{"formula": "W2Se3S", "sg": "Cm", "case": "2D form, 1L nanosheet", "xc": "vdW-DF", "calculated direct band gap [eV]": 1.734}
{"formula": "Pb4SnSe5", "sg": "I4/mmm", "xc": "HSEsol", "remark": "doubtful: the k-points may have missed a band edge, or a crossing of bands", "calculated direct band gap [eV]": 0.264}
{"formula": "ZnInAlS4 (zinc indium aluminum sulfide)", "sg": "R3m", "xc": "DFT-HSE06", "calculated direct band gap [eV]": 2.372}
{"formula": "SnPbS2 (tin lead sulfide)", "sg": "P4/mmm", "case": "(1 1 0) facet, slab thickness = 8.8 Å", "xc": "DFT (LDA)", "remark": "doubtful: the gap is so narrow that the bands may be crossed or inverted", "calculated direct band gap [eV]": 0.154}
{"formula": "GeTe(10-10) surface", "sg": "P6_3/mmc", "case": "slab thickness = 7.4 Å", "xc": "PW91", "remark": "doubtful: the gap is so narrow that the bands may be crossed or inverted", "calculated direct band gap [eV]": 0.110}
{"formula": "LiBeAs", "sg": "P4/nmm", "case": "(100) surface, 11.2 Å film", "xc": "DFT-HSE06", "calculated direct band gap [eV]": 2.305}
{"formula": "rocksalt SrS", "sg": "Fm-3m", "lab value": "smallest direct gap = 4.83 eV (NaCl type, single crystal, 2 K, direct gap at X point)", "xc": "DFT-HSE06", "calculated direct band gap [eV]": 4.001}
{"formula": "WMoSe4 (tungsten molybdenum selenide)", "sg": "Cm", "lab value": "WMoSe4 (alloy, P63/mmc): smallest direct gap = 1.56 eV (optical absorption at room temperature)", "xc": "HSE06@PBE", "calculated direct band gap [eV]": 1.741}
{"formula": "SrAgAs", "sg": "P63/mmc", "case": "(11-20) surface, 8.9 Å film", "xc": "revPBE+D3(BJ)", "calculated direct band gap [eV]": 0.375}
{"formula": "AlBAs2", "sg": "R3m", "xc": "HSE06@PBE", "calculated direct band gap [eV]": 1.218}
{"formula": "wurtzite GaP(10-10) surface", "sg": "P6_3mc", "case": "slab thickness = 13.4 Å", "lab value": "GaP (P63mc): band gap = 2.19 eV (nanostructure, film, 10 K, photoluminescence excitation)", "xc": "HSE06@PBE", "calculated direct band gap [eV]": 2.277}
{"formula": "Ga5P2As2Sb", "sg": "Imm2", "xc": "HSE06+D3(BJ)-ATM", "calculated direct band gap [eV]": 1.287}
{"formula": "CdI2-type HfS2", "case": "2D form, 5 monolayers", "xc": "HSE06@PBE", "calculated direct band gap [eV]": 2.848}
{"formula": "InTe (indium telluride)", "sg": "R3m", "case": "2D form, 2 monolayers", "lab value": "InTe (P63/mmc): band gap = 2.1 eV (film, 1 layer, scanning tunnelling spectroscopy)", "xc": "DFT-PBE", "calculated direct band gap [eV]": 1.113}
{"formula": "InAlN2 (indium aluminum nitride)", "sg": "I-42d", "case": "(1 1 0) facet, slab thickness = 8.2 Å", "lab value": "Al0.5In0.5N (alloy, wurtzite, P63mc): optical gap = 2.56 eV (film, sputtered on sapphire, degenerate n-type 10^20-10^21 cm-3, Burstein-Moss shifted)", "xc": "DFT-HSE06", "calculated direct band gap [eV]": 2.225}
{"formula": "Na3ScCl6", "sg": "P21/c", "case": "(010) surface, 10.8 Å film", "xc": "DFT-r2SCAN", "calculated direct band gap [eV]": 3.771}
{"formula": "3C-SiC", "sg": "F-43m", "case": "(110) surface, 7.7 Å film, hydrogen-capped", "lab value": "bulk SiC (3C, F-43m): smallest direct gap = 6.0 eV (298 K)", "xc": "GLLB-SC", "calculated direct band gap [eV]": 3.665}
{"formula": "chalcopyrite CuGaSe2", "sg": "I-42d", "lab value": "band gap = 1.68 eV (bulk)", "xc": "PBE+U", "calculated direct band gap [eV]": 0.700}
{"formula": "ScAlN2 (scandium aluminum nitride)", "sg": "P3m1", "case": "(11-20) facet, slab thickness = 5.0 Å", "xc": "revPBE", "calculated direct band gap [eV]": 1.922}
{"formula": "zinc-blende InP", "sg": "F-43m", "case": "(110) surface, 4.2 Å film", "lab value": "bulk InP (zincblende, F-43m): band gap = 1.34 eV (300 K, direct)", "xc": "GLLB-SC", "calculated direct band gap [eV]": 3.171}
{"formula": "InBNSb(11-20) surface", "sg": "R3m", "case": "slab thickness = 3.6 Å", "xc": "DFT-PBEsol", "calculated direct band gap [eV]": 1.346}
{"formula": "BiI3", "sg": "P-31m", "case": "sheet, 1 layer", "lab value": "bulk BiI3 (R-3): smallest direct gap = 1.96 eV (single crystal, spectroscopic ellipsometry)", "xc": "DFT-HSE06", "calculated direct band gap [eV]": 3.506}
{"formula": "LiBiCl4 (lithium bismuth chloride)", "sg": "C2/m", "case": "2D form, 2 monolayers", "xc": "PBE+D3(BJ)", "calculated direct band gap [eV]": 3.128}
{"formula": "NaBiS2 (sodium bismuth sulfide)", "sg": "R-3m", "case": "(11-20) facet, slab thickness = 8.1 Å", "lab value": "NaBiS2 (alloy, Fm-3m): band gap = 1.4 eV (nanostructure, optical absorption)", "xc": "DFT-HSE06", "calculated direct band gap [eV]": 2.755}